compound & space group & case & functional & result & observed \\
\hline
CsK3F4 & Pm-3m & - & DFT-PBE & isotropic shear modulus μ (Hill approximation) 13.64 GPa; aggregate Young's modulus Y (VRH) 34.90 GPa; highest zone-center phonon frequency of the computed cell 221.5 cm^-1; mixing energy relative to CsF and KF in the Fm-3m structure 43.43 meV per atom; Poisson's ratio (Voigt–Reuss–Hill average) 0.279; speed of sound (longitudinal, polycrystalline) 3.841 km s⁻¹ & - \\
zinc-blende CdSe & F-43m, No. 216 & 3 GPa & DFT-PBEsol & isotropic shear modulus μ (Hill approximation) 13.28 GPa; aggregate Young's modulus Y (VRH) 37.34 GPa; single-crystal elastic constant C11 75.19 GPa; single-crystal elastic constant C12 61.05 GPa; single-crystal elastic constant C44 20.24 GPa & CdSe (F-43m): Young's modulus 53 GPa (film, on GaSb (211)B substrate, nanoindentation); CdSe (P63mc) at ambient pressure: shear modulus 15.3 GPa \\
cubic InP & F-43m, No. 216 & under uniaxial strain of +1% in the [111] direction & DFT-PBEsol & isotropic shear modulus μ (Hill approximation) 32.28 GPa; aggregate Young's modulus Y (VRH) 83.16 GPa; strain energy 0.761 meV per atom; σ (uniaxial, tension positive) 1.047 GPa; Poisson's ratio (Voigt–Reuss–Hill average) 0.288 & InP (zincblende, F-43m): Poisson's ratio 0.369 (300 K, stress and strain within {111} plane; derived from measured elastic constants, ultrasonic wave velocity); unstrained InP (F-43m): shear modulus 33 GPa; unstrained InP (zincblende, F-43m): Young's modulus 92 GPa (single crystal, 300 K, any direction within (111) plane, derived from measured elastic constants, ultrasound velocity) \\
YScAlN3 & P3m1 & - & DFT-PBEsol & isotropic shear modulus μ (Hill approximation) 122.5 GPa; aggregate Young's modulus Y (VRH) 305.8 GPa; single-crystal elastic constant C11 372.1 GPa; single-crystal elastic constant C12 131.4 GPa; single-crystal elastic constant C13 97.66 GPa & - \\
chalcopyrite SnZnSb$_{2}$ & - & - & DFT-PBE & isotropic shear modulus μ (Hill approximation) 22.69 GPa; aggregate Young's modulus Y (VRH) 57.58 GPa; single-crystal elastic constant C11 61.98 GPa; single-crystal elastic constant C12 31.45 GPa; single-crystal elastic constant C13 30.95 GPa; single-crystal elastic constant C33 63.18 GPa & - \\
LiI & P63mc & - & PET-OMAD-S (machine-learned potential) & isotropic shear modulus μ (Hill approximation) 3.58 GPa; aggregate Young's modulus Y (VRH) 9.91 GPa; single-crystal elastic constant C11 18.99 GPa; single-crystal elastic constant C12 12.58 GPa; single-crystal elastic constant C13 11.40 GPa; single-crystal elastic constant C33 21.30 GPa & LiI (NaCl structure, Fm-3m): Young's modulus 27.45 GPa (polycrystal, 298 K, Voigt-Reuss-Hill average of single-crystal constants, from single-crystal elastic constants); LiI (rock salt, Fm-3m): shear modulus 10.89 GPa (single crystal, 295 K, Hill average of single-crystal constants, ultrasonic pulse) \\
brucite (MgH$_{2}$O$_{2}$) & - & - & PBE+D3(BJ) & isotropic shear modulus μ (Hill approximation) 43.34 GPa; aggregate Young's modulus Y (VRH) 103.8 GPa; single-crystal elastic constant C11 166.0 GPa; single-crystal elastic constant C12 46.31 GPa; single-crystal elastic constant C13 14.45 GPa & shear modulus 35.8 GPa (Brillouin elastic constants), C11 156.7 GPa (brucite, trigonal, single crystal, 300 K, Brillouin scattering), C12 44.4 GPa (brucite (CdI2-type, trigonal), single crystal, 300 K, Brillouin spectroscopy), C13 12 GPa (brucite, trigonal, single crystal, 300 K, Brillouin scattering) \\
CsCl-type RhIn & Pm-3m & - & PET-OMAD-S (machine-learned potential) & isotropic shear modulus μ (Hill approximation) 31.84 GPa; aggregate Young's modulus Y (VRH) 89.49 GPa; single-crystal elastic constant C11 165.1 GPa; single-crystal elastic constant C12 153.6 GPa; single-crystal elastic constant C44 80.61 GPa; Poisson's ratio (Voigt–Reuss–Hill average) 0.405 & - \\